Calculated properties

Compound & Space group & Theory & Atomic volume [Å³/atom] & measured \\
\hline
LaTaO4 & I41/amd & r2SCAN+D3(BJ) & 16.4 & LaTaO4 (Cmc21): volume = 13.61 Å³/atom (diffraction) \\
AsBaP & P2$_{1}$/m & SevenNet-0 (machine-learned potential) & 28.4 & - \\
CIrNPtSr$_{2}$ & F222 & r²SCAN & 19.2 & - \\
In$_{2}$Pd & Fm-3m & HSE06 & 21.9 & - \\
H$_{5}$IrSr$_{2}$ & I4mm & mBEEF & 14.2 & - \\
ScSO & Cm & PBEsol & 15.0 & - \\
AgNiY$_{2}$ & Amm2 & HSE06 & 22.6 & - \\
La$_{4}$O$_{4}$Se$_{3}$ & Amm2 & PBEsol & 20.4 & volume = 21.19 Å³/atom (diffraction) \\
NaNbS3 & Amm2 & r²SCAN & 23.8 & - \\
BaCd$_{2}$O$_{3}$ & Immm & r²SCAN & 15.6 & - \\
AgNiY & Cmcm & PBEsol & 18.2 & - \\
AsGa$_{3}$P$_{2}$ & Pmn2$_{1}$ & GFN1-xTB (tight binding) & 23.0 & - \\